Simulation summary

When BiPu [Fm-3m] is calculated with PET-OMat-S (machine-learned potential) (remark: not the ground state), the volume is 33.2 Å³/atom.
We ran r2SCAN meta-GGA on Rh2NiCr [P4/mmm] (remark: doubtful) and found that its volume is 12.9 Å³/atom.
We ran DFT (PBEsol) on In5Y4Se3 [C2/m] and found that its volume is 24.1 Å³/atom.
We ran r2SCAN meta-GGA on Ga3Co6Fe [P21/m] and found that its volume is 11.6 Å³/atom.
When AlHg3Sr2 [P-6m2] is calculated with PET-MAD-S 1.6 (machine-learned potential), the volume is 27.9 Å³/atom.
When CoW3Mo2Ta6 [Immm] is calculated with DFT (PBEsol), the volume is 16.1 Å³/atom.
We ran DFT (PBEsol) on SnPbSe2 [P4/nmm] and found that its volume is 27.3 Å³/atom.
When Bi6Sb3AsSe4 [P1] is calculated with PET-MAD-S 1.6 (machine-learned potential), the volume is 31.8 Å³/atom.
When Cu5Sc6Mg [Cmmm] is calculated with DFT (PBEsol), the volume is 17.3 Å³/atom.
When Al2GaIn2BAs6 [Cm] is calculated with SOGGA11, the volume is 22.8 Å³/atom.
We ran MACE-MPA-0 (machine-learned potential) on PbBiSbO6 [P312] and found that its volume is 16.1 Å³/atom.
When Cu8BaP4 [P-1] is calculated with PET-OMat-S (machine-learned potential), the volume is 15.5 Å³/atom. Experiment gives Cu8BaP4 (I4/m) a volume of 15.49 Å³/atom (diffraction).
We ran MACE-MPA-0 (machine-learned potential) on AlIn2NP2 [Imm2] and found that its volume is 19.9 Å³/atom.
When Sn2FeBa3O9 [P-3m1] is calculated with DFT (PBEsol), the volume is 13.4 Å³/atom.
We ran DFT (PBEsol) on TiSi3O8 [Immm] and found that its volume is 8.5 Å³/atom.
When RuIr3O8 [Immm] is calculated with vdW-DF3-opt2, the volume is 10.7 Å³/atom.
We ran DFT (PBEsol) on Ni2CoW2Si4 [Imm2] and found that its volume is 13.8 Å³/atom.
When CaSrNF [R3m] is calculated with r2SCAN meta-GGA, the volume is 17.1 Å³/atom.
We ran SevenNet-l3i5+D3(BJ) (machine-learned potential) on BiCa4Sb3Se8F4 [I4mm] and found that its volume is 22.5 Å³/atom.
We ran DFT (PBEsol) on Na2Cu2CrTe4 [C2/m] and found that its volume is 23.5 Å³/atom.
We ran r2SCAN meta-GGA on CoV3Mo2 [R-3m] and found that its volume is 13.5 Å³/atom.
When In5P3Sb2 [C2] is calculated with PET-OMAD-S (machine-learned potential), the volume is 28.7 Å³/atom.
We ran r2SCAN+D3(BJ)-ATM+SOC on RuV2 [P-3m1] and found that its volume is 13.1 Å³/atom.
When Zn2AlIr6Nb3Ca3 [F222] is calculated with r2SCAN meta-GGA, the volume is 19.1 Å³/atom.
When PbMgSSe [P-6m2] is calculated with PET-OMat-S (machine-learned potential), the volume is 24.0 Å³/atom.
When NbTa2B4 [P1] is calculated with PET-MAD-S 1.6 (machine-learned potential), the volume is 10.4 Å³/atom.
We ran r2SCAN meta-GGA on Sr4SiGeO8 [Cmmm] and found that its volume is 12.5 Å³/atom.
We ran r2SCAN meta-GGA on SrGeF [R-3m] and found that its volume is 20.9 Å³/atom.
When BaRh2GaAs [I4mm] is calculated with DFT (PBEsol), the volume is 20.4 Å³/atom.
We ran DFT-LDA on NaCl-type MgSe and found that its volume is 19.5 Å³/atom.
When PtCoHf6 [Pm-3] is calculated with MACE-MPA-0 (machine-learned potential), the volume is 19.5 Å³/atom.
When FeRu3Al12 [Amm2] is calculated with SevenNet-0 (machine-learned potential), the volume is 16.6 Å³/atom.